SevenNet-l3i5+D3(BJ) (machine-learned potential) gives HfZrTiSnO$_8$ [C222] (superlattice with 2/2 periodicity) an enthalpy of formation of -2.9 eV per atom.
PBE+D3 predicts that a sheet of Bi2S3 (two layers, parallel, S over Bi) has an ionization potential of 6.3 eV.
r²SCAN+D3(BJ) predicts that TaMoS$_4$ [Cm] has an average distance from Ta to its 6 nearest neighbors of 2.444 Å.
DFT-LDA predicts that CdZnSSe [P3m1] has a harmonic average of the effective mass of holes over crystal directions of 0.246 m₀.
optB86b-vdW gives W$_3$Re [P4$_2$/mmc] a DOS within ~0.4 eV of E$_F$ of 0.701 states/eV per atom.
Measurements on ZrC (Fm-3m) find a volume of 12.98 Å³/atom (298 K, diffraction). PW91 predicts that ZrC [P6$_3$/mmc] has a volume per atom of 13 A^3/atom.
DFT (PBEsol) predicts that FePdNiPt [P4/mmm] (superlattice with 2/2 periodicity) has a calculated bandgap of 0.0 eV.
PBE+D3 predicts that a sheet of InGaS2 (two layers, turned 180°, S over Ga) (remark: doubtful) has an electron affinity (EA) of 4.3 eV.